Simulation summary

Crystal	Symmetry	System	Theory	Remark	Result	observed
tetragonal Co2PtPd	P4/mmm	+1% uniaxial strain along [001]	SevenNet-l3i5 (machine-learned potential)	-	applied uniaxial stress (σ > 0 for tension) 1.813 GPa	-
tetragonal ZrNbSi2Bi2	P4mm	-	MS-PBEl	-	formation energy -0.3 eV per atom	-
orthorhombic FePd4Au	Pmmm	spins up-up-down-down	HSE	-	computed energy band gap 0.0 eV	-
Au2Bi3	P63/mmc	-	PET-OMat-S (machine-learned potential)	-	elastic stiffness c44 16.42 GPa; ν_H 0.439; longitudinal acoustic velocity (polycrystalline average) 2.639 km s⁻¹; transverse elastic wave velocity in the polycrystal 0.870 km s⁻¹; θ_D from the mean sound velocity 97.04 K	-
In4GaAs5	R-3m	-	r²SCAN	doubtful	density of states within about 0.2 eV of the Fermi energy 0.488 states/eV per atom	-
orthorhombic Li2HgSnS2Se2	Fmm2	-	GGA-PBEsol	doubtful	mean electronic dielectric constant ε_∞ 6.809; direction-averaged n(0) 2.609	-
triclinic C10H16N2O2	P-1	at 1 GPa	evGW@r2SCAN	-	computed direct band gap 5.954 eV	-
Au2CuSn	Fm-3m	-	PBEsol+D3	-	density of states within about 0.2 eV of the Fermi energy 0.268 states/eV per atom; mean Fermi speed 9.136 10⁵ m/s	-
monoclinic C4H6S4	P2_1/c	-	vdW-DF2	-	V/N 14 Å^3/atom	volume = 13.47 Å³/atom (293 K, diffraction)
hexagonal VGe2 (vanadium digermanide)	P6_222	-	LDA (VWN)	-	density of states within about 0.2 eV of the Fermi energy 0.639 states/eV per atom	-
tetragonal Ti6ZnSn	P4/mmm	-2% uniaxial strain along [001]	MACE-MPA-0 (machine-learned potential)	-	V/N 17 Å^3/atom	-
trigonal Fe2N (diiron nitride)	P-3m1	-	HSE	-	maximum local spin moment 3.152 μ_B	Fe2N (Pbcn): ordered moment = 0.06 μB (for Fe, average moment per Fe)
tetragonal Mn4Co3Ni	I4/mmm	-	GGA-PBEsol	-	G_VRH 106.7 GPa; Young's modulus E in the Hill approximation 272.7 GPa; elastic stiffness c11 361.8 GPa; elastic stiffness c12 104.1 GPa; elastic stiffness c13 150.9 GPa; elastic stiffness c33 311.6 GPa	-
monoclinic C6H14Te5	C2	at 3 GPa	GLLB-SC	-	harmonic average of the effective mass of holes over crystal directions 2.239 m₀	-
1T-silicon ditelluride	-	+2.4% uniaxial strain along [1-100]	rVV10	-	density of states within about 0.2 eV of the Fermi energy 0.542 states/eV per atom; mean Fermi speed 4.666 10⁵ m/s; strain energy per atom 2.585 meV per atom; applied uniaxial stress (σ > 0 for tension) 1.001 GPa	-
orthorhombic CuCd2GaS4	Pmn2_1	-	GW (G0W0@r2SCAN)	-	computed direct band gap 1.520 eV; median energy of optical transitions 6.379 eV	-
Zn2HfZrN4	P2/m	-	HISS+SOC	-	bulk modulus B_0 219 GPa	-
hexagonal Ca3As2 (tricalcium diarsenide)	P6_3/mmc	-	PET-OMat-S+D3(BJ) (machine-learned potential)	without LO-TO splitting	top zone-centre optical mode 286 cm⁻¹	-
tetragonal Sr2SnO4 (distrontium stannate)	P4_2/ncm	+3.6% biaxial strain in the (001) plane, other dimensions held	vdW-DF-cx	-	computed energy band gap 2.3 eV	unstrained Sr2SnO4 (Cmce): optical gap = 4.6 eV (roughly, at an unstated temperature, by optical absorption)
beta-plumbous oxide	-	-	HSE06+D3	-	maximum first-shell Pb–neighbour separation r_max 2.462 angstrom	-
H-type La2Si2O7	P-1	+1.6% uniaxial strain along [010]	MACE-MPA-0 (machine-learned potential)	-	V/N 14 Å^3/atom	unstrained La2Si2O7 (P-1): volume = 13.17 Å³/atom (diffraction)
laitakarite (Bi4Se3)	R-3m	-2.4% uniaxial strain along [0001]	HSE06+D3(BJ)	-	computed energy band gap 0.0 eV	-
LiGaO2	P63/mmc	-	GGA-PBEsol	-	softest optical mode frequency at q = 0 (negative if unstable) -213.6 cm⁻¹	-
tetragonal Ga7NP6	I-4m2	-	PET-MAD-S 1.6+D3(BJ) (machine-learned potential)	-	softest optical mode frequency at q = 0 (negative if unstable) 63.48 cm⁻¹	-
tetragonal GaSnBi	I4mm	+0.5% biaxial strain in the (100) plane	HSE	-	density of states within about 0.2 eV of the Fermi energy 0.392 states/eV per atom; mean Fermi speed 13.11 10⁵ m/s; strain energy per atom 0.253 meV per atom; average in-plane stress (tensile positive) 0.458 GPa	-
C8H12Cl4N4O2V2	P-1	at 1 GPa	HSE06+D3	-	computed energy band gap 4.1 eV	-
monoclinic SrPb5Te6	C2/m	+3% biaxial strain in the (001) plane, other dimensions held	GLLB-SC	-	computed direct band gap 2.083 eV	-
orthorhombic Cu2ZnGeSTe3	Amm2	at 6 GPa	r²SCAN	-	maximum first-shell S–neighbour separation r_max 2.362 angstrom; volume change -8.171 %	-
monoclinic Be2Si2BiAs3	C2	-	DD-r2SCANH	-	computed direct band gap 1.255 eV; median energy of optical transitions 4.567 eV	-
triclinic C2H6N10O2	P-1	at 3 GPa	GLLB-SC	-	conduction-band effective mass 3.15 m₀	-
trigonal InGa2Al3As6	P3m1	-	GGA-PBEsol	-	formation energy -0.3 eV per atom	-
rhombohedral FeIr2Zn	R-3m	spins parallel	HSE	-	computed energy band gap 0.0 eV	-